Hf2Ga (space group I4/mmm, No. 139) | rSCAN | density of states within about 0.2 eV of the Fermi energy: 0.364 states/eV per atom | average Fermi velocity: 6.171 10⁵ m/s
WZr3Si3Ge (space group Pm, No. 6) | PET-OMat-S (machine-learned potential) | Hill shear modulus: 79.07 GPa | E_Hill: 200.1 GPa | Voigt-Reuss-Hill Poisson ratio ν_VRH: 0.265 | isotropic aggregate VP: 5.763 km/s | polycrystalline transverse sound velocity: 3.257 km/s | θD from elastic constants: 418.5 K
ZrWMo2Si8 (space group P4/mmm, No. 123) | HSE06 | formation energy per atom: -0.46 eV atom⁻¹
CsRb2NbSe3Te (space group Cm, No. 8) | AM05 | atomic volume: 40.3 Å3/atom
ordered Ge0.75Si0.25 (space group P-4m2, No. 115) | HSE06 | theoretical Eg^dir: 1.226 eV
ScOF (scandium oxyfluoride) (space group Pnma, No. 62) | B1WC | theoretical bandgap: 6.67 eV
TaO2 (tantalum dioxide) (space group P-3m1, No. 164) | rVV10 | theoretical bandgap: 0.00 eV; vs experiment: TaO2 (P42/mnm): band gap 0.3 eV (film, spectroscopic ellipsometry)
RbK2TlI4 (space group P2/m, No. 10) | AK13 | orientationally averaged electronic relative permittivity εr,∞: 2.722 | isotropically averaged refractive index n(λ → ∞): 1.650
ordered In0.75Ga0.25P0.5Sb0.5 (space group Cm, No. 8), under 1 GPa pressure | HSEsol | theoretical Eg^dir: 0.319 eV
AlB3P3As (space group Pm) | SevenNet-l3i5 (machine-learned potential) | formation energy per atom: -0.21 eV atom⁻¹
CdI2-type vanadium diiodide (space group P-3m1, No. 164), +1.5% [1-100] uniaxial strain | PBEsol+DMFT | largest screened d-shell local moment in the paramagnetic phase: 3.024 μ_B | maximum equal-time d-shell moment: 3.114 μ_B
Ti2V3C4 (space group C2/m, No. 12) | HSE06 | formation energy per atom: -0.81 eV atom⁻¹
ordered HgS0.5Se0.5 (space group I4_1/amd, No. 141), under 2 GPa pressure | N12-SX | theoretical bandgap: 0.00 eV
LuCo2Ge2 (space group I4/mmm), -3% uniaxial strain along [001] | MACE-MPA-0 (machine-learned potential) (remark: without LO-TO splitting) | top zone-centre optical mode: 279 cm-1
TiNb5In2 (space group I4/mmm, No. 139) | PBEsol | density of states within about 0.2 eV of the Fermi energy: 0.672 states/eV per atom | Hill shear modulus: 60.78 GPa | E_Hill: 160.6 GPa | elastic constant C11: 256.5 GPa | elastic constant C12: 86.93 GPa | elastic constant C13: 120.0 GPa
AlBNP (space group Pmc2_1, No. 26) | PBEsol | atomic volume: 11.5 Å3/atom
Y3Ru2In (space group P4/mmm, No. 123), (110) plane strained biaxially by -2% | r²SCAN | theoretical bandgap: 0.00 eV
MgSe (magnesium selenide) (space group P4/nmm, No. 129) | M05-2X | theoretical bandgap: 5.41 eV; vs experiment: MgSe (zincblende, F-43m): band gap 4.0 eV
BaCu2In (space group R-3m, No. 166) | HSE06 | softest optical mode frequency at q = 0 (negative if unstable): 52.77 cm-1
ordered Sr2In0.5Ga2.5Si (space group Imm2, No. 44) | optB88-vdW | atomic volume: 26.3 Å3/atom
Hf3Zr3C (space group P1) | r²SCAN | density of states within about 0.4 eV of the Fermi energy: 0.796 states/eV per atom | highest zone-center phonon frequency of the computed cell: 556.0 cm-1 | mixing energy relative to Hf6C and Zr6C in the P-31m structure: 2.445 meV/atom
rock-salt calcium telluride | GW (G₀W₀@PBE) | theoretical Eg^dir: 3.977 eV
D022 TaPd3 (space group I4/mmm), +1.2% uniaxial strain along [100] | PET-MAD-S 1.6 (machine-learned potential) | E(ε) − E(0): 0.965 meV/atom | uniaxial normal stress (compression negative): 1.654 GPa
YZn2Ge (space group P4/mmm, No. 123), (001) plane strained biaxially by +2.4% | LDA | theoretical bandgap: 0.00 eV
Zr3C2N (space group P-3m1, No. 164) | PBEsol | a: 3.278 Å | cell length c: 8.025 Å | calculated density: 6.932 g/cm³ | ⟨dNN⟩: 2.300 Å
Ti3STe5 (space group P3m1, No. 156), cell parameters taken from Hf3STe5 | r2SCAN+rVV10 | density of states within about 0.2 eV of the Fermi energy: 0.449 states/eV per atom
ordered Ba0.5Sr0.5TiO3 (space group Fm-3m, No. 225) | RPA@r2SCAN (remark: doubtful: the cell and its end members may not have kept one structure) | mixing energy relative to SrTiO3 and BaTiO3 in the R-3c structure: 6.368 meV/atom
Ta6NiPt (space group Pm-3) | EAM (force field) | atomic volume: 17.4 Å3/atom
PtRhB2 (space group I-4m2) | r²SCAN | softest optical mode frequency at q = 0 (negative if unstable): 120.0 cm-1
Ca2PdO4 (space group Cmmm, No. 65) | PBEsol | total (electronic + ionic) dielectric constant: 10.6
MnVF6 (space group R-3, No. 148) | PET-OMat-S (machine-learned potential) | softest optical mode frequency at q = 0 (negative if unstable): 64.38 cm-1
Al4GaP3Se3 (space group Pmm2, No. 25) | r²SCAN (remark: without LO-TO splitting) | top zone-centre optical mode: 458 cm-1